Calculated properties

Compound & Space group & Case & Theory & Remark & Result & experimental value \\
\hline
MgCaSrN6C6O6 & R3, no. 146 & - & DFT-PBEsol & doubtful & electron effective mass m* 1.93 m_e & - \\
Ti3O & Cmmm, no. 65 & - & optPBE-vdW & - & atomic volume 13.6 Å3/atom & Ti3O (P-31c): volume = 13.72 Å³/atom (diffraction) \\
SnZnAu2SeTe3 & Cm, no. 8 & - & optB88-vdW & - & DOS within ~0.2 eV of EF 0.198 states/eV per atom & - \\
Ag2PtPd & F222, no. 22 & - & r2SCAN+D3(BJ) & - & DOS within ~0.4 eV of EF 0.653 states/eV per atom; formation energy referenced to the I41/amd phases of PdAg and PtAg 0.099 meV per atom & - \\
In2AlCo4Ge & Pmmm, no. 47 & +1.5% (001) biaxial strain & DFT-r2SCAN & - & lowest Γ-point phonon frequency excluding acoustic modes (imaginary reported as negative) 74.59 cm⁻¹ & - \\
Cu2AgPS4 & I-42m, no. 121 & - & DFT-HSE06 & - & calculated Eg (direct) 2.542 eV & - \\
Sn2GaAg & P4/mmm, no. 123 & - & PET-MAD-S 1.6 (machine-learned potential) & - & atomic volume 22.2 Å3/atom & - \\
RbNbSe3 & Cmc21 & +2% biaxial strain in the (001) plane, other dimensions held & r2SCANh & - & calculated bandgap 0.64 eV & - \\